Simulation summary

1. MgHfO3 in R3c: DFT (r2SCAN) formation energy -3.47 eV/atom
2. popovite (Cu5O2(AsO4)2): r2SCAN+U+rVV10 formation energy -1.08 eV/atom
3. Cu2CdSiSeS3 in Cm, no. 8: DFT (r2SCAN) formation energy -0.59 eV/atom
4. VCo2Pt in R-3m, no. 166: DFT (r2SCAN) formation energy -0.21 eV/atom
5. Na3Au3Sb2 in R-3m, no. 166: r2SCAN+rVV10 formation energy -0.39 eV/atom
6. MnPdO4 in P2/m, no. 10: r2SCAN+U formation energy -1.16 eV/atom
7. orthorhombic LaFeO3: r2SCAN+U+rVV10 formation energy -2.87 eV/atom [measured: formation enthalpy -1374 kJ/mol (298 K)]
8. ZnBeGe2N4 in Pc: DFT (r2SCAN) formation energy -0.53 eV/atom